{"formula": "CdGeBi2", "sg": "I-42d", "xc": "LDA", "theoretical band gap [eV]": 0.0}
{"formula": "Lu3K3Se4S2", "sg": "C2/m", "xc": "r2SCAN+D3(BJ)", "volume [Å³/atom]": 27}
{"formula": "LuZr2N3", "sg": "I4/mmm", "xc": "r2SCAN", "density of states within about 0.2 eV of the Fermi level [states/eV per atom]": 0.253, "Drude plasma energy (mean over directions) [eV]": 6.627, "Drude plasma energy (in the basal plane) [eV]": 7.287, "Drude plasma energy (along c) [eV]": 5.052, "resistivity times mean free path, ρλ (mean over directions) [10⁻¹⁶ Ω m²]": 10.60, "resistivity times mean free path, ρλ (in the basal plane) [10⁻¹⁶ Ω m²]": 8.988}
{"formula": "BeSrSbH", "sg": "P3m1", "xc": "PBEsol", "volume [Å³/atom]": 18}
{"formula": "IrTeI", "sg": "P3m1", "xc": "LDA", "volume [Å³/atom]": 26}
{"formula": "ZnZr4C2Sb", "sg": "P-6m2", "xc": "HSE06", "energy of formation [eV/atom]": -0.8}
{"formula": "RuYO3", "sg": "Pnma", "xc": "AM05", "density of states within about 0.4 eV of the Fermi level [states/eV per atom]": 0.599, "spin polarisation near the Fermi level [%]": -28.09, "largest spin moment on one atom [μB]": 0.680, "experimental value": "ordered moment = 0.33 μB (for Ru, 1.7 K, neutron powder diffraction)"}
{"formula": "GeSnS3Te", "sg": "P3m1", "case": "-1% equibiaxial strain in (0001)", "xc": "r2SCAN+D3(BJ)", "density of states within about 0.2 eV of the Fermi level [states/eV per atom]": 0.294, "energy relative to the unstrained cell [meV/atom]": 2.052, "mean in-plane stress, positive in tension [GPa]": -1.449}
{"formula": "Lu3Pd6Ag2Au", "sg": "C2/m", "xc": "PBEsol", "theoretical band gap [eV]": 0.0}
{"formula": "VPd3Se4", "sg": "P-43m", "xc": "vdW-DF-cx", "energy of formation [eV/atom]": -0.3}
{"formula": "Hf2OSe", "sg": "R3m", "xc": "MACE-MPA-0 (machine-learned potential)", "volume [Å³/atom]": 15}
{"formula": "SnHfO4", "sg": "P21/m", "xc": "PBEsol", "energy of formation [eV/atom]": -2.6}
{"formula": "Au4Sr4As3P", "sg": "Imm2", "case": "-0.5% equibiaxial strain in (001)", "xc": "PBEsol", "lowest optical phonon at the zone centre (negative if imaginary) [cm⁻¹]": 18.90}
{"formula": "AlCuO2", "sg": "R-3m", "xc": "PBEsol", "onset of strong absorption (10 per μm) [eV]": 2.657, "reflectance at 589 nm [%]": 19.63, "refractive index at 589 nm": 2.554, "extinction coefficient at 589 nm": 0.283, "refractive index at 193 nm": 2.010, "extinction coefficient at 193 nm": 0.819}
{"formula": "CuNiBa", "sg": "P-6m2", "xc": "HSEsol", "density of states within about 0.2 eV of the Fermi level [states/eV per atom]": 0.429, "mean Fermi velocity [10⁵ m/s]": 5.631}
{"formula": "BeCsAs", "sg": "P4/nmm", "xc": "WC", "lowest optical phonon at the zone centre (negative if imaginary) [cm⁻¹]": 53.19}
{"formula": "CuBiO4", "sg": "Cmmm", "case": "+1% biaxial strain parallel to (001), zero out-of-plane strain", "xc": "PBEsol+DMFT", "largest lasting moment of a d shell in the paramagnet [μB]": 0.335, "largest instantaneous moment of a d shell [μB]": 0.988, "mass enhancement of the quasiparticles": 1.529}
{"formula": "NiPt2Fe", "sg": "P4/mmm", "case": "-0.5% equibiaxial strain in (001)", "xc": "r2SCAN", "volume [Å³/atom]": 13}
{"formula": "delafossite AgAlO2", "sg": "R-3m", "case": "+4.5% shear strain between [0001] and [11-20]", "xc": "r2SCANh", "theoretical band gap [eV]": 2.6, "experimental value": "unstrained AgAlO2 (3-layer polytype, R-3m): band gap = 3.2 eV (powder, diffuse reflectance)"}
{"formula": "Ti3Hf2N4", "sg": "P-3m1", "xc": "PBEsol", "bulk modulus [GPa]": 241}
{"formula": "ZnPb3Se3Te", "sg": "R3m", "case": "fixed Pb3CdSe3Te cell", "xc": "PBEsol", "remark": "doubtful: the cell's symmetry or starting geometry may have kept it from a lower structure; without LO-TO splitting", "top optical phonon [cm-1]": 141}
{"formula": "YLiSe2", "sg": "P4/mmm", "xc": "SCAN0", "theoretical band gap [eV]": 1.9}
{"formula": "Zn4LaCa", "sg": "Imm2", "xc": "PBEsol", "density of states within about 0.2 eV of the Fermi level [states/eV per atom]": 0.734, "shear modulus (Hill average) [GPa]": 22.38, "Young's modulus (Hill average) [GPa]": 59.18, "Poisson's ratio (Hill average)": 0.322, "longitudinal speed of sound in a polycrystal [km/s]": 3.811, "transverse speed of sound in a polycrystal [km/s]": 1.952}
{"formula": "AgNa2PO4", "sg": "I-42m", "xc": "HSE06+BSE", "binding energy of the lowest direct exciton [eV]": 1.547, "energy of the lowest bright exciton [eV]": 3.379, "refractive index at 589 nm with excitons": 1.767}
{"formula": "ZnIr3Sc2", "sg": "P-3m1", "xc": "SG4", "energy of formation [eV/atom]": -0.7}
{"formula": "NbTa2Si", "sg": "Ama2", "case": "-1% equibiaxial strain in (010)", "xc": "HSE06", "density of states within about 0.2 eV of the Fermi level [states/eV per atom]": 0.813, "energy relative to the unstrained cell [meV/atom]": 2.828, "mean in-plane stress, positive in tension [GPa]": -2.932}
{"formula": "GaAl3N4", "sg": "P-43m", "xc": "LDA", "volume [Å³/atom]": 10}
{"formula": "Ag3Pt", "sg": "Pm-3m", "case": "+2% strain applied along the [001] axis", "xc": "HSE06", "theoretical band gap [eV]": 0.0}
{"formula": "MgGe2S2Se", "sg": "Immm", "xc": "PBEsol", "remark": "doubtful", "mean electronic relative permittivity": 20.52, "long-wavelength refractive index (mean over directions)": 4.530}
{"formula": "PbSr4Te5", "sg": "I4/m", "xc": "PBEsol", "lowest optical phonon at the zone centre (negative if imaginary) [cm⁻¹]": 31.41, "mean electronic relative permittivity": 8.040, "long-wavelength refractive index (mean over directions)": 2.836, "birefringence (extraordinary less ordinary index)": 0.305}
{"formula": "Al2SiS", "sg": "I-42d", "case": "-2% strain applied along the [100] axis", "xc": "PET-MAD-S 1.6 (machine-learned potential)", "mean lattice thermal conductivity at 300 K [W/(m K)]": 26.21, "lattice thermal conductivity across the c axis at 300 K [W/(m K)]": 26.71, "lattice thermal conductivity along the c axis at 300 K [W/(m K)]": 25.20, "mean lattice thermal conductivity at 300 K with a single isotope of each element [W/(m K)]": 26.43}
{"formula": "InPd2Sr", "sg": "P63/mmc", "case": "-0.5% strain applied along the [11-20] axis", "xc": "HSEsol", "density of states within about 0.2 eV of the Fermi level [states/eV per atom]": 0.366, "energy relative to the unstrained cell [meV/atom]": 0.260, "uniaxial stress, positive in tension [GPa]": -0.672}